* ordered In₀.₂₅Ga₀.₇₅P₀.₇₅As₀.₂₅ in Amm2, #38: PET-MAD-S 1.6 (machine-learned potential) atomic volume 22 Å^3/atom
* orthorhombic PtGe: PET-OMat-S (machine-learned potential) atomic volume 17 Å^3/atom; vs experiment: volume = 16.08 Å³/atom (diffraction)
* MoCrCN in P6̄m2, #187: PET-OMat-S (machine-learned potential) atomic volume 9 Å^3/atom
* Ag₃Ca₃P₂As in P6̄2m, #189: DFT (PBEsol) atomic volume 20 Å^3/atom
* L12 Pt₃Ni in Pm3̄m, #221: DFT (PBE) atomic volume 15 Å^3/atom
* Si₂GeC in P4̄m2, #115: GFN1-xTB (tight binding) atomic volume 16 Å^3/atom
* Mg2SSe in P-4m2: PET-MAD-S 1.6 (machine-learned potential) atomic volume 24 Å^3/atom
* wurtzite CdS: DFT (PBE) atomic volume 26 Å^3/atom; vs experiment: volume = 25.12 Å³/atom (diffraction)
* GeSi₂N₄ in P2₁/m, #11: GFN1-xTB (tight binding) atomic volume 12 Å^3/atom
* orthorhombic CsPbBr3 in Pnma: PET-MAD-S 1.6 (machine-learned potential) atomic volume 38 Å^3/atom; vs experiment: volume = 39.83 Å³/atom (diffraction)
* ZrN in P6₃/mmc, #194: DFT (PBEsol) atomic volume 12 Å^3/atom; vs experiment: ZrN (Fm-3m): volume = 11.99 Å³/atom (diffraction)
* CuAu-ordered In₀.₅Ga₀.₅Sb: DFT (r2SCAN) atomic volume 32 Å^3/atom